* L10 NiCu [P4/mmm]: PET-OMat-S (machine-learned potential) (remark: without LO-TO splitting) top optical phonon 281 cm-1
* Sb2Se2Te, sheet, +3% biaxial strain in its plane: DFT-LDA (remark: without LO-TO splitting) top optical phonon 187 cm-1
* hcp Ir [P63/mmc]: PET-MAD-S 1.6 (machine-learned potential) (remark: without LO-TO splitting) top optical phonon 202 cm-1
* Mn₂ReSi [Fm3̄m, No. 225]: DFT (PBEsol) (remark: without LO-TO splitting) top optical phonon 325 cm-1
* germanium monoselenide, 2D form: RPBE (remark: doubtful: it relaxed to a cell whose proportions differ from the given one's by over 8%; without LO-TO splitting) top optical phonon 234 cm-1
* 1T-tin(IV) selenide [P3̄m1, No. 164], +3% shear strain between [1-100] and [11-20]: PBE+D3(BJ) (remark: without LO-TO splitting) top optical phonon 240 cm-1
* ordered Ge₀.₃₇₅Si₀.₆₂₅ [Cmm2, No. 35], at 6 GPa: CHGNet 0.3.0 (machine-learned potential) (remark: without LO-TO splitting) top optical phonon 440 cm-1
* CNbSiTa [R3m, No. 160]: SevenNet-l3i5 (machine-learned potential) (remark: without LO-TO splitting) top optical phonon 549 cm-1
* Ta10Ge3Si3 [Fmm2]: PET-OMat-S (machine-learned potential) (remark: without LO-TO splitting) top optical phonon 381 cm-1
* Ta2Nb2CrWN6 [P-6]: PET-OMat-S (machine-learned potential) (remark: without LO-TO splitting) top optical phonon 667 cm-1
* TiSi2O6 [C222], +1.5% biaxial strain in the (001) plane: DFT (PBEsol) (remark: without LO-TO splitting) top optical phonon 1131 cm-1
* rocksalt tantalum monocarbide [Fm3̄m, No. 225], at 10 GPa: r2SCAN meta-GGA (remark: without LO-TO splitting) top optical phonon 555 cm-1
* aluminum trichloride, 2D form: DFT (PBE) (remark: without LO-TO splitting) top optical phonon 474 cm-1
* CuAu-ordered Al₀.₅Ga₀.₅As, +1.5% biaxial strain in the (110) plane: DFT (PBE) (remark: without LO-TO splitting) top optical phonon 353 cm-1
* 2H delafossite copper indium oxide: PET-OMAD-S (machine-learned potential) (remark: without LO-TO splitting) top optical phonon 705 cm-1; vs experiment: CuInO2 (3-layer polytype, R-3m): highest zone-centre phonon 678 cm⁻¹ (powder, Raman)
* Ga₂NP [P3m1, No. 156]: DFT-LDA (remark: without LO-TO splitting) top optical phonon 579 cm-1
* lanthanum diiodide [I4/mmm, No. 139]: PBE+D3(BJ) (remark: without LO-TO splitting) top optical phonon 125 cm-1
* TiW [Cmmm, No. 65]: PET-OMat-S (machine-learned potential) (remark: without LO-TO splitting) top optical phonon 211 cm-1
* Cl₅KSn₂ [I4/mcm, No. 140], at 2 GPa: DFT (PBE) (remark: without LO-TO splitting) top optical phonon 237 cm-1
* titanium mononitride: DFT (PBE) (remark: without LO-TO splitting) top optical phonon 505 cm-1
* C₂GeTi [P6₃mc, No. 186]: PET-MAD-S 1.6 (machine-learned potential) (remark: without LO-TO splitting) top optical phonon 723 cm-1
* As₃Ga₂In [I4̄m2, No. 119], +2.4% biaxial strain in the (001) plane, other dimensions held: GFN1-xTB (tight binding) (remark: without LO-TO splitting) top optical phonon 219 cm-1
* zinc(II) selenide, -1% uniaxial strain along [111]: DFT (PBEsol) (remark: without LO-TO splitting) top optical phonon 213 cm-1; vs experiment: unstrained ZnSe (zinc blende, F-43m): highest zone-centre phonon 205 cm⁻¹ (powder, 300 K, Raman scattering)
* HgIPSr [Pmm2, No. 25]: DFT (PBE) (remark: without LO-TO splitting) top optical phonon 316 cm-1